Computed values

Q: What does PET-MAD-S 1.6 (machine-learned potential) give for PtNiGeSi (space group Pmc21, no. 26) (+3% [001] uniaxial strain)?
A: The atomic volume is 14.3 Å3/atom.

Task: estimate the DFT (r2SCAN) result for Zr3Mn3Bi2 (space group R32, no. 155) (remark: doubtful: it includes the strain energy of another functional's geometry).
Answer: E_form -0.01 eV atom⁻¹

Q: What does B3LYP give for příbramite (CuSbSe2) (space group Pnma)?
A: The computed minimum vertical band gap is 1.884 eV.

Task: estimate the DFT (r2SCAN) result for CoNi2B3 (space group Cmcm, no. 63).
Answer: atomic volume 7.8 Å3/atom

Task: estimate the PET-MAD-S 1.6 (machine-learned potential) result for Sc3In2N5 (space group I4/mmm, no. 139).
Answer: lowest zone-center optical phonon frequency (negative if imaginary) 114.0 1/cm

Q: What does CHGNet 0.3.0 (machine-learned potential) give for L11 PtCo?
A: The atomic volume is 13.6 Å3/atom.
In experiments on PtCo (P4/mmm), the volume is 13.34 Å³/atom (diffraction).

Q: What does PBE+D3(BJ) give for WZrSSe3 (space group P3m1) (on the lattice of WMoSSe3)?
A: The near-Fermi-level density of states (DOS, window half-width ≈ 0.2 eV) is 0.389 states/eV per atom.

Q: What does HSE06@PBE give for K5SnAs3 (space group P21/c, no. 14) (-0.5% (001) biaxial strain)?
A: The computed E_gap is 1.26 eV.

Q: What does DFT (PBE) give for Mn3Ti2Si3 (space group Ima2, no. 46)?
A: The E_form is -0.52 eV atom⁻¹.

Task: estimate the PW91 result for Ru (ruthenium) (-0.8% (10-10) biaxial strain) (remark: without LO-TO splitting).
Answer: maximum zone-center phonon frequency (no LO-TO splitting) 269 1/cm

Task: estimate the DFT (PBEsol) result for MoSb (space group P63/mmc, no. 194) (in the unit cell of CrSb).
Answer: average distance from each atom to its closest neighbor 2.696 angstrom and ⟨d⟩ from the Mo site to its 8 NNs 2.741 angstrom

Q: What does DFT (r2SCAN) give for rock-salt rubidium iodide (space group Fm-3m, no. 225)?
A: The atomic volume is 50.7 Å3/atom.
In the lab, it shows a volume of 49.21 Å³/atom (diffraction).